{"compound": "SbAl2B2As5", "space_group": "R3m", "method": "hybrid DFT (HSE06)", "density of states within about 0.2 eV of the Fermi level [states/eV per atom]": 0.326}
{"compound": "Ba2CoGa", "space_group": "R3m", "method": "SevenNet-l3i5 (machine-learned potential)", "lowest optical phonon at the zone centre (negative if imaginary) [cm⁻¹]": 39.19}
{"compound": "Rb3K2AgBi2", "space_group": "R-3m", "method": "DFT (r2SCAN)", "hole mass (harmonic mean over directions) [m_e]": 0.881, "highest zone-centre vibration of the computed cell [cm⁻¹]": 159.8}
{"compound": "KMgBi", "space_group": "P4/nmm", "system": "P = 8 GPa", "method": "hybrid DFT (HSE06)", "calculated smallest direct gap [eV]": 1.819, "measured": "KMgBi (P4/nmm) at ambient pressure: band gap = 0.02 eV (single crystal, 5.2 K, scanning tunnelling spectroscopy)"}
{"compound": "Na2MnSnS4", "space_group": "I-4", "system": "(001) in-plane biaxial strain of +1%", "method": "hybrid DFT (HSE06)", "calculated band gap [eV]": 3.03, "measured": "unstrained NaSn0.5Mn0.5S2 (alloy, trigonal, R-3m): band gap = 0.7 eV"}
{"compound": "Al8In", "space_group": "I4/mmm", "method": "DFT (r2SCAN)", "volume [Å³ per atom]": 17.0}
{"compound": "CsRb3Sr2Ca2As4", "space_group": "Fmm2", "method": "r2SCAN+D3(BJ)", "remark": "doubtful: it includes the strain energy of another functional's geometry", "energy of mixing from Rb2SrCaAs2 and Cs2SrCaAs2 in the P-4m2 structure [meV/atom]": 1.894}
{"compound": "Co5PtCu6", "space_group": "P-62m", "method": "DFT (r2SCAN)", "bulk modulus [GPa]": 180}
{"compound": "Hf2TiN3", "space_group": "Immm", "method": "DFT (LDA)", "volume [Å³ per atom]": 10.5}
{"compound": "HfZrSi2O8", "space_group": "I-4", "system": "(001) in-plane biaxial strain of +2.4%", "method": "HSEsol", "calculated smallest direct gap [eV]": 5.952}
{"compound": "ordered AlP0.5As0.5", "space_group": "Pmc2_1", "system": "P = 6 GPa", "method": "GFN1-xTB (tight binding)", "volume [Å³ per atom]": 19.9}
{"compound": "AlGa2P2Sb", "space_group": "Imm2", "method": "vdW-DF3-opt1", "calculated band gap [eV]": 0.70}
{"compound": "Nb2WB6", "space_group": "R-3m", "system": "cell parameters taken from Mo2WB6", "method": "rMS-RPBEl", "density of states within about 0.2 eV of the Fermi level [states/eV per atom]": 0.387}
{"compound": "CaS3", "space_group": "Aea2", "system": "-0.75% biaxial strain in the (001) plane", "method": "r2SCAN+D3(BJ)-ATM", "lowest optical phonon at the zone centre (negative if imaginary) [cm⁻¹]": -27.91}
{"compound": "CdZnSSe", "space_group": "Pmm2", "system": "+2.4% biaxial strain in the (001) plane", "method": "hybrid DFT (HSE06)", "calculated smallest direct gap [eV]": 2.035, "measured": "Cd0.5Zn0.5S0.5Se0.5 (wurtzite, P63mc): band gap = 2.45 eV (film, 300 K, optical transmission)"}
{"compound": "B4AsP3", "space_group": "P-43m", "method": "GFN1-xTB (tight binding)", "mean electron mass [electron masses]": 0.44}
{"compound": "Na2AgI3", "space_group": "Immm", "method": "DFT (r2SCAN)", "density [g/cm³]": 4.644, "mean distance to the nearest neighbour [Å]": 3.128, "lattice constant a [Å]": 4.479, "lattice constant b [Å]": 6.357, "lattice constant c [Å]": 13.43, "mean distance from the I site to its 6 nearest neighbours [Å]": 3.171}
{"compound": "NaLiRaSnSe4", "space_group": "I-4", "system": "uniaxial [001] strain of +2.4%", "method": "DFT (PBEsol)", "lowest optical phonon at the zone centre (negative if imaginary) [cm⁻¹]": 52.88, "mean electronic relative permittivity": 5.780, "long-wavelength refractive index (mean over directions)": 2.404, "birefringence (extraordinary less ordinary index)": -0.013}
{"compound": "TiO2", "space_group": "Pna2_1", "system": "uniaxial [010] strain of +1%", "method": "HISS", "calculated smallest direct gap [eV]": 5.753, "measured": "unstrained TiO2 (anatase, I41/amd): smallest direct gap = 3.5 eV"}
{"compound": "Ga2InN2Sb", "space_group": "Cm", "method": "DFT (PBEsol)", "energy of formation [eV per atom]": 0.00}
{"compound": "Ruddlesden-Popper K3Zn2F7", "method": "DFT (PBEsol)", "lowest optical phonon at the zone centre (negative if imaginary) [cm⁻¹]": 62.70, "mean electronic relative permittivity": 2.297, "long-wavelength refractive index (mean over directions)": 1.516, "birefringence (extraordinary less ordinary index)": -0.010}
{"compound": "post-perovskite MgGeO3", "space_group": "Cmcm", "system": "+2.25% uniaxial strain along [010], other dimensions held", "method": "DFT (PBEsol)", "remark": "without LO-TO splitting", "top optical phonon [cm⁻¹]": 714, "measured": "unstrained MgGeO3 (R-3): highest zone-centre phonon = 719 cm⁻¹ (powder, 293 K, Raman spectroscopy)"}
{"compound": "Sc3AlO", "space_group": "Pm-3m", "method": "MACE-MPA-0 (machine-learned potential)", "bulk modulus [GPa]": 91}
{"compound": "BaSrAu2", "space_group": "P4/mmm", "method": "MS-B86bl", "volume [Å³ per atom]": 30.2}
{"compound": "IrPt2Al2", "space_group": "P-3m1", "system": "at 10 GPa", "method": "DFT (PBEsol)", "volume [Å³ per atom]": 14.3}
{"compound": "CsYSe2", "space_group": "P-3m1", "method": "TASK", "mean electron mass [electron masses]": 0.56}
{"compound": "Y2C", "space_group": "Cmcm", "method": "r2SCAN+SOC", "density of states within about 0.2 eV of the Fermi level [states/eV per atom]": 0.734, "energy relative to the R-3m structure [meV/atom]": 87.42}
{"compound": "HgMg3Te4", "space_group": "Amm2", "system": "+2% uniaxial strain along [001], other dimensions held", "method": "DFT (r2SCAN)", "energy relative to the unstrained cell [meV/atom]": 2.033, "uniaxial stress, positive in tension [GPa]": 0.944}
{"compound": "In3GaP2Sb2", "space_group": "Cm", "system": "P = 3 GPa", "method": "DFT (PBEsol)", "lowest optical phonon at the zone centre (negative if imaginary) [cm⁻¹]": 24.71}
{"compound": "Cd4MgTe5", "space_group": "R-3m", "method": "rev-vdW-DF2", "remark": "doubtful: it includes the strain energy of another functional's geometry", "energy of formation [eV per atom]": -0.38}
{"compound": "InAl3As2Sb2", "space_group": "R3m", "method": "PET-OMAD-S (machine-learned potential)", "shear modulus (Hill average) [GPa]": 28.29, "Young's modulus (Hill average) [GPa]": 72.22, "elastic constant C11 [GPa]": 96.26, "elastic constant C12 [GPa]": 34.27, "elastic constant C13 [GPa]": 29.29, "elastic constant C33 [GPa]": 105.9}
{"compound": "AuAg3", "space_group": "Pmm2", "method": "DFT (LDA)", "calculated band gap [eV]": 0.00}